Simulation summary

rVV10 gives C4H9Cl2F3O3PTeSb (#14) a formation enthalpy of -0.7 eV/atom.

RPA@r2SCAN predicts that NbMnSr2O6 (#225) has a formation enthalpy of -2.9 eV/atom.

r2SCAN+rVV10 predicts that CrNbSe5 (#11) has a formation enthalpy of -0.8 eV/atom.

HSE06 gives NiCo3Lu2Si4 (#21) (remark: doubtful: it includes the strain energy of another functional's geometry) a formation enthalpy of -0.7 eV/atom.

N12 gives Cu5Ir (Cmmm) a formation enthalpy of 0.1 eV/atom.

RPA@r2SCAN predicts that Pb2SeTe (Cm) has a formation enthalpy of -0.5 eV/atom.

When AlCuNi2 (alloy, Pm-3m) is measured, the formation enthalpy is -155.6 kJ/mol (high-temperature direct reaction calorimetry). mBEEF gives AlCuNi2 (#123) a formation enthalpy of -0.5 eV/atom.

WC gives CaCoCuSi2 (I-4m2) (remark: doubtful: it includes the strain energy of another functional's geometry) a formation enthalpy of -0.5 eV/atom.

WC gives PbSi4C4Sn (#8) (remark: doubtful: it includes the strain energy of another functional's geometry) a formation enthalpy of 0.5 eV/atom.

r2SCAN predicts that CrRb3S4 (#217) (remark: doubtful: it includes the strain energy of another functional's geometry) has a formation enthalpy of -1.1 eV/atom.

vdW-DF3-opt2 predicts that Zn4P2ClI (R-3m) (remark: doubtful: it includes the strain energy of another functional's geometry) has a formation enthalpy of -0.3 eV/atom.

HSE06 predicts that ScSrF5 (#71) has a formation enthalpy of -4.1 eV/atom.